Volume: theory against experiment

### BaMn2O3 (Immm)
| source | value | notes |
|---|---|---|
| DFT (PBE) | 14.07 Å³/atom | calculated |
| DFT (PBEsol) | 13.33 Å³/atom | calculated |
| HSE06 hybrid DFT | 14.09 Å³/atom | calculated |
| experiment | 14.23 Å³/atom | diffraction |

### Ca2VO4Cl (Pbcm)
| source | value | notes |
|---|---|---|
| r2SCAN meta-GGA | 15.46 Å³/atom | calculated |
| experiment | 15.56 Å³/atom | diffraction |

### eskolaite (Cr2O3)
| source | value | notes |
|---|---|---|
| DFT (PBEsol) | 9.317 Å³/atom | calculated |
| PBE0 | 9.61 Å³/atom | calculated |
| HSE06 hybrid DFT | 9.61 Å³/atom | calculated |
| experiment | 9.64 Å³/atom | diffraction |
| experiment | 9.62 Å³/atom | diffraction |
| experiment | 9.66 Å³/atom | diffraction |
| experiment | 9.65 Å³/atom | diffraction |

### Nd2TeS2 (P-3m1)
| source | value | notes |
|---|---|---|
| HSE06+D3 | 27.61 Å³/atom | calculated |
| DFT (PBE) | 28.66 Å³/atom | calculated |
| SevenNet-0 (machine-learned potential) | 29.12 Å³/atom | calculated |
| experiment | 28.33 Å³/atom | diffraction |

### KNi(SO4)F (Pna21)
| source | value | notes |
|---|---|---|
| r²SCAN+U | 13.8 Å³/atom | calculated |
| experiment | 13.74 Å³/atom | 295 K, diffraction |

### CsBC2F8 (P21/m)
| source | value | notes |
|---|---|---|
| r2SCAN meta-GGA | 15.01 Å³/atom | calculated |
| DFT (PBEsol) | 15.26 Å³/atom | calculated |
| HSE06 hybrid DFT | 15.71 Å³/atom | calculated |
| experiment | 15.45 Å³/atom | diffraction |

### Bi2O3 (P21/c)
| source | value | notes |
|---|---|---|
| r2SCAN meta-GGA | 18.55 Å³/atom | calculated |
| experiment | 16.47 Å³/atom | diffraction |
| experiment | 16.51 Å³/atom | diffraction |

### LaAsTe (Pnma)
| source | value | notes |
|---|---|---|
| DFT (PBE) | 28.82 Å³/atom | calculated |
| HSE06 hybrid DFT | 28.43 Å³/atom | calculated |
| r2SCAN meta-GGA | 28.92 Å³/atom | calculated |
| experiment | 28.05 Å³/atom | 153 K, diffraction |

### Ca7GeN6 (Pbcn)
| source | value | notes |
|---|---|---|
| r2SCAN meta-GGA | 15.57 Å³/atom | calculated |
| experiment | 15.71 Å³/atom | 200 K, diffraction |

### (H3O)SbF6 (I213)
| source | value | notes |
|---|---|---|
| r²SCAN+rVV10 | 11.17 Å³/atom | calculated |
| experiment | 11.78 Å³/atom | diffraction |

### C20H14 (P21)
| source | value | notes |
|---|---|---|
| r²SCAN+rVV10 | 9.43 Å³/atom | calculated |
| experiment | 9.96 Å³/atom | 180 K, diffraction |

### NaTmS2 (R-3m)
| source | value | notes |
|---|---|---|
| MACE-MPA-0 (machine-learned potential) | 22.51 Å³/atom | calculated |
| r2SCAN meta-GGA | 21.89 Å³/atom | calculated |
| DFT (PBEsol) | 21.61 Å³/atom | calculated |
| experiment | 21.88 Å³/atom | 293 K, diffraction |